With r²SCAN+D3(BJ)-ATM, we obtain for tetragonal TiVO4 (titanium vanadium oxide) (I-4m2) (started as I-4m2) a magnetic moment of 0.17 μ_B/atom. Calculations on orthorhombic chromium sulfide bromide (Pmmn) (spins alternating (010) planes) with LDA yield a magnetic moment of 0.00 μ_B/atom. In experiments on CrSBr (orthorhombic layered van der Waals, Pmmn), the saturation moment per atom is 0.9167 μB (single crystal, in a saturating field, magnetization).